DFT results

| Formula | Symmetry | System | Theory | Calculated band-gap energy [eV] | expt. |
|---|---|---|---|---|---|
| tetragonal CaTiIrAl | P4/nmm, #129 | - | r2SCAN+rVV10 | 0.00 | - |
| VPt2Te6 | P-3m1 | - | HSEsol | 0.00 | - |
| rhombohedral NdMgPO | R-3m, #166 | - | r²SCAN | 1.22 | - |
| orthorhombic Gd3In3Si | Imm2, #44 | - | r2SCAN+SOC | 0.00 | - |
| cubic inverse perovskite Ca3GeO | - | at 1 GPa | GGA-PBEsol | 0.00 | Ca3GeO (Imma) at ambient pressure: band gap 0.8 eV (powder, diffuse reflectance) |
| monoclinic Ag8In2Sb | C2/m, #12 | - | GGA-PBEsol | 0.00 | - |
| orthorhombic LiVNO | Pmmn, #59 | - | r2SCAN-L | 0.00 | - |
| cubic ordered SrZr0.5Hf0.5O3 | Fm-3m, #225 | on the lattice of Sr2ZrTiO6 | HISS | 6.12 | - |